crystal & symmetry & system & method & result & experiment \\
\hline
rhombohedral Ti$_8$C$_5$ (titanium carbide) & R-3m & (01-15) surface plane & DFT-r2SCAN & surface energy 2.60 J/m2 & - \\
TiSnO3 & R-3 & - & DFT-HSE06 & theoretical band gap 2.58 eV & band gap 1.82 eV (powder, diffuse reflectance) \\
CaV2O6 & C2/m & - & r2SCAN+U & density 3.57 g/cm³; energy above competing phases 7 meV/atom & - \\
KBa2CrO4(PO4) & R3m & element: O, hole: whole & r2SCAN, with a whole hole & first inflection of the O K edge with a whole hole 529.9 eV; first peak of the O K edge with a whole hole 530.3 eV; cross-section at the first peak of the O K edge with a whole hole 0.554 Mb; tallest peak of the O K edge with a whole hole 536.9 eV & - \\
cubic Mg$_4$Pd$_3$Cu intermetallic & Im-3m & (211) surface plane & DFT-r2SCAN & surface energy 1.31 J/m2 & - \\
rhombohedral CaHfGe$_2$S$_6$ & R3 & - & DFT-r2SCAN & net magnetic moment 0.00 μB/atom & - \\
LiB2C2 & Pnnm & - & DFT-r2SCAN & net magnetic moment 0.00 μB/atom & - \\
Li2Zr4N5 & P-3m1 & - & DFT-r2SCAN & phonon-limited resistivity at 300 K along the best direction 36.40 μΩ cm; ratio of the highest to the lowest resistivity by direction 45.04; phonon-limited resistivity at 77 K by Ziman's formula in r2SCAN 6.45 μΩ cm; rise of the phonon-limited resistivity with temperature at 300 K in r2SCAN 0.407 % per K; Drude lifetime of the electrons at 300 K in r2SCAN 3.5 fs; plasma energy in r2SCAN 5.06 eV & - \\